Task: estimate the DFT-PBE result for the alpha-zirconium (10-11) surface (P63/mmc) (d_slab = 9.9 Å).
Answer: calculated energy gap 0.0 eV
In the lab, bulk Zr (P63/mmc) shows a band gap of 0 eV (a metal, no gap).

Q: What does PBEsol+D3 give for triclinic germanium dioxide (P1)?
A: The calculated energy gap is 3.6 eV.
When GeO2 (amorphous) is measured, the optical gap is 5.6 eV (absorption edge, fused glass).

Q: What does DFT-PBE give for beta-Sn-type indium antimonide?
A: The calculated energy gap is 0.0 eV.
Experimentally, InSb (ZnS type, F-43m) has a band gap of 0.17 eV (298 K).

Task: estimate the DFT-PBE result for monoclinic Sn2GeW3O15 (Cm).
Answer: calculated energy gap 2.1 eV

Task: estimate the MS2 result for the orthorhombic ordered Ge0.5Si0.5O2 (010) surface (P21212) (d_slab = 9.4 Å).
Answer: calculated energy gap 3.5 eV

Q: What does PW91 give for the (100) surface of RbAuS (Cmcm) (13.2 Å film)?
A: The calculated energy gap is 1.9 eV.

Q: What does DFT (LDA) give for the (11-20) surface of SrZrO2 (R3m) (7.3 Å film)?
A: The calculated energy gap is 0.0 eV.

Q: What does DFT-PBEsol give for the wurtzite gallium nitride (10-10) surface (P63mc) (d_slab = 11.0 Å)?
A: The calculated energy gap is 1.6 eV.
Experiment gives bulk GaN (P63mc) a band gap of 3.4 eV (bulk).

Task: estimate the PBE+D3(BJ) result for a 2D form of monoclinic BiSb5Te9 (Cm) (thickness 1 layer).
Answer: calculated energy gap 0.8 eV

Task: estimate the DFT (r2SCAN) result for rutile hafnium oxide (P42/mnm).
Answer: calculated energy gap 4.5 eV
Measurements on HfO2 (phase not stated) find a band gap of 5.68 eV (approximate value).

Q: What does WC give for the hexagonal AgLi3 (0001) surface (P63/mmc) (d_slab = 9.3 Å)?
A: The calculated energy gap is 0.0 eV.

Task: estimate the r2SCAN+D3(BJ) result for 4H-germanium (P63/mmc).
Answer: calculated energy gap 0.2 eV

Task: estimate the LDA (VWN) result for a 2D form of monoclinic ReMoS4 (C2/m) (thickness 1 layer).
Answer: calculated energy gap 0.0 eV

Task: estimate the DFT-PBE result for a (110)-oriented film of NiRuSi2 (~8 Å thick, outermost Ru replaced by Ir).
Answer: calculated energy gap 0.0 eV

Q: What does PBE+D3(BJ) give for a 2D form of trigonal zirconium molybdate (P-3m1) (2L)?
A: The calculated energy gap is 3.2 eV.

Task: estimate the PBE0@PBE result for the orthorhombic hafnium silicate (010) surface (Cmmm) (d_slab = 9.8 Å).
Answer: calculated energy gap 3.7 eV
When bulk HfSiO4 (amorphous) is measured, the band gap is 6.0 eV.